Computed values

Sc3B (#164) by r²SCAN => cell volume per atom 19.2 Å3/atom
MnNi3 (P63/mmc) by r²SCAN => cell volume per atom 11.2 Å3/atom; vs lab value: MnNi3 (Pm-3m): volume = 11.60 Å³/atom (diffraction)